According to PET-OMat-S (machine-learned potential), Mo4AlSe8 (F-43m) (remark: without LO-TO splitting) has a highest Γ-point phonon frequency of 348 cm-1.

As measured, ZrGeO4 (I41/a) has a highest zone-centre phonon of 802 cm⁻¹ (powder, Raman spectroscopy). According to PBE, zirconium germanate (ZrGeO4) (Pmn21) (remark: without LO-TO splitting) has a highest Γ-point phonon frequency of 760 cm-1.

At the PBEsol level, CdHgBe2S4 (P3m1) (+1.5% uniaxial strain along [0001], other dimensions held) (remark: without LO-TO splitting) shows a highest Γ-point phonon frequency of 599 cm-1.

According to MACE-MPA-0 (machine-learned potential), gallium antimonate (GaSbO4) (P3121) (remark: without LO-TO splitting) has a highest Γ-point phonon frequency of 792 cm-1.

In the lab, unstrained C (diamond, Fd-3m) shows a highest zone-centre phonon of 1332 cm⁻¹ (single crystal, T2g, Raman). According to r2SCAN, C (Fd-3m) (-1% biaxial strain in the (001) plane) (remark: without LO-TO splitting) has a highest Γ-point phonon frequency of 1350 cm-1.

According to PBEsol, In2Ga2PAs3 (Pm) (remark: without LO-TO splitting) has a highest Γ-point phonon frequency of 317 cm-1.

At the MACE-MPA-0+D3(BJ) (machine-learned potential) level, PbBi2TiO6 (R3) (remark: without LO-TO splitting) shows a highest Γ-point phonon frequency of 574 cm-1.

At the MACE-MPA-0 (machine-learned potential) level, a sheet of ZrSnS4 (remark: without LO-TO splitting) shows a highest Γ-point phonon frequency of 299 cm-1.

Measurements on unstrained MgSiN2 (wurtzite-derived orthorhombic, Pna21) find a highest zone-centre phonon of 1026 cm⁻¹ (powder, Raman). According to PBE, magnesium silicon nitride (MgSiN2) (P3m1) (biaxial ε∥ = +0.5%, (0001) plane) (remark: without LO-TO splitting) has a highest Γ-point phonon frequency of 1021 cm-1.

At the MACE-MPA-0+D3(BJ) (machine-learned potential) level, CuSbPCl (P3m1) (remark: without LO-TO splitting) shows a highest Γ-point phonon frequency of 241 cm-1.

According to PBE, MgIn (P4/mmm) (biaxial ε∥ = -2%, (110) plane) (remark: without LO-TO splitting) has a highest Γ-point phonon frequency of 196 cm-1.

At the SevenNet-0 (machine-learned potential) level, HgPtF6 (R-3m) (remark: doubtful: it relaxed to a cell whose proportions differ from the given one's by over 8%; without LO-TO splitting) shows a highest Γ-point phonon frequency of 581 cm-1.

According to CHGNet 0.3.0 (machine-learned potential), C15 CaAl2 (Fd-3m) (at 0.5 GPa) (remark: without LO-TO splitting) has a highest Γ-point phonon frequency of 300 cm-1.

According to PBE, Cs2FI (R-3m) (at 4.5 GPa) (remark: without LO-TO splitting) has a highest Γ-point phonon frequency of 175 cm-1.

At the PBE level, GaAl2P3 (P3m1) (remark: without LO-TO splitting) shows a highest Γ-point phonon frequency of 433 cm-1.

In experiments on unstrained InAs (F-43m), the highest zone-centre phonon is 221.8 cm⁻¹ (polycrystal, 295 K, micro-Raman). At the GFN1-xTB (tight binding) level, zinc-blende InAs (F-43m) (+0.75% uniaxial strain along [111]) (remark: without LO-TO splitting) shows a highest Γ-point phonon frequency of 227 cm-1.

Experimentally, Sn0.25Pb0.75Te (alloy, Fm-3m) has a highest zone-centre phonon of 35.7 cm⁻¹ (film, 300 K, infrared reflectivity). At the PBEsol level, SnPb3Te4 (Pm-3m) (remark: without LO-TO splitting) shows a highest Γ-point phonon frequency of 86 cm-1.

According to PBEsol, PbFCl-type CaFBr (remark: without LO-TO splitting) has a highest Γ-point phonon frequency of 346 cm-1.

According to MACE-MPA-0 (machine-learned potential), PtCu2 (I4/mmm) (remark: doubtful: it relaxed to a cell whose proportions differ from the given one's by over 8%; without LO-TO splitting) has a highest Γ-point phonon frequency of 211 cm-1.

According to EAM (force field), Fe2Pt3AuNi2 (Pmm2) (remark: without LO-TO splitting) has a highest Γ-point phonon frequency of 239 cm-1.

At the PBE+D3(BJ) level, HfSSe (C2/m) (under 4.5 GPa pressure) (remark: without LO-TO splitting) shows a highest Γ-point phonon frequency of 324 cm-1.

At the MACE-MPA-0 (machine-learned potential) level, Ba2HgB2O6 (R-3m) (remark: without LO-TO splitting) shows a highest Γ-point phonon frequency of 1114 cm-1.

At the MEAM (force field) level, hcp Co (P63/mmc) (-0.8% biaxial strain in the (0001) plane) (remark: without LO-TO splitting) shows a highest Γ-point phonon frequency of 269 cm-1.

At the PET-MAD-S 1.6+D3(BJ) (machine-learned potential) level, Y6ScAlN8 (C2/m) (remark: without LO-TO splitting) shows a highest Γ-point phonon frequency of 615 cm-1.

At the PBE level, RbKMg2F6 (Fm-3m) (remark: without LO-TO splitting) shows a highest Γ-point phonon frequency of 453 cm-1.

At the PET-OMat-S (machine-learned potential) level, MnRuCo2Sn2 (P-3m1) (remark: without LO-TO splitting) shows a highest Γ-point phonon frequency of 221 cm-1.

At the EAM (force field) level, CoCu (C2/m) (remark: without LO-TO splitting) shows a highest Γ-point phonon frequency of 303 cm-1.

At the PET-OMAD-S (machine-learned potential) level, Cd6ZnS7 (Cm) (remark: without LO-TO splitting) shows a highest Γ-point phonon frequency of 306 cm-1.

According to PET-OMat-S (machine-learned potential), MnZnCo4S8 (F-43m) (remark: without LO-TO splitting) has a highest Γ-point phonon frequency of 385 cm-1.

According to SevenNet-l3i5+D3(BJ) (machine-learned potential), Cu2InGaO4 (P-6m2) (uniaxially strained by +1.5% along [0001], zero transverse strain) (remark: without LO-TO splitting) has a highest Γ-point phonon frequency of 678 cm-1.

At the PBEsol level, CdZnO2 (P3m1) (biaxial ε∥ = +2.4%, (0001) plane) (remark: without LO-TO splitting) shows a highest Γ-point phonon frequency of 514 cm-1.

According to PBE, rock-salt HfN (Fm-3m) (at 6 GPa) (remark: without LO-TO splitting) has a highest Γ-point phonon frequency of 509 cm-1.